Al1 In3 N6 Sc2 (P2/m, monoclinic)
functional: SevenNet-l3i5 (machine-learned potential)
bulk modulus: 181 GPa

Al1 Bi1 Nb6 (Pm-3, cubic)
functional: DFT (PBEsol)
formation energy: -0.1 eV/atom

ZnGeN2 (R3m)
functional: hybrid DFT (HSE06)
theoretical smallest direct gap: 0.327 eV
measured: ZnGeN2 (Pna21): band gap = 3.2 eV (powder, diffuse reflectance at room temperature)

diindium trioxide (In2O3) (P-4m2, tetragonal)
functional: DFT (PBEsol)
remark: doubtful
density of states within about 0.2 eV of the Fermi level: 0.132 states/eV per atom

Mo1 Te4 Ti1 (P4/mmm, tetragonal), +0.75% biaxial strain in the (001) plane
functional: SevenNet-0 (machine-learned potential)
energy relative to the unstrained cell: 1.249 meV/atom
mean in-plane stress, positive in tension: 1.025 GPa

Hf1 O4 Sn1 (Pmc21, orthorhombic), on the lattice of HfTiO4
functional: DFT-LDA
theoretical band gap: 2.6 eV

Co1 Ni1 Sn4 (R-3m, rhombohedral)
functional: DFT-LDA
volume: 19 Å³/atom

scandium orthotantalate (ScTaO4) (Cmmm, orthorhombic), -3% biaxial strain in the (100) plane, other dimensions held
functional: GW (G0W0 from PBE)
theoretical smallest direct gap: 4.168 eV

Ag2 Fe1 Na1 O3 (P42/mnm, tetragonal)
functional: PBE+U
lattice constant a: 9.801 Å
lattice constant c: 4.235 Å

Mg2Hg3STe4 (Cm)
functional: DFT (PBE)
density: 5.942 g/cm³
mean distance to the nearest neighbour: 2.731 Å
lattice constant a: 15.07 Å
lattice constant b: 4.563 Å
lattice constant c: 11.16 Å
β of the conventional cell: 119.7 °

CaWO4 (I41/a)
functional: DFT-LDA
volume: 12 Å³/atom
measured: volume = 13.02 Å³/atom (298 K, diffraction)

Fe4Ni (Fmmm)
functional: WC
remark: doubtful: it includes the strain energy of another functional's geometry
formation energy: 0.0 eV/atom

SnGe2C (P3m1)
functional: DFT-LDA
remark: doubtful: it includes the strain energy of another functional's geometry
formation energy: 0.5 eV/atom

Nb2 S5 (I4/mmm, tetragonal)
functional: WC
density of states within about 0.2 eV of the Fermi level: 0.455 states/eV per atom

B1 N2 Sc1 (R3m, rhombohedral)
functional: DFT (r2SCAN)
formation energy: -0.8 eV/atom

S3 Se1 Sn1 W1 (P3m1, trigonal)
functional: rev-vdW-DF2
density of states within about 0.2 eV of the Fermi level: 0.231 states/eV per atom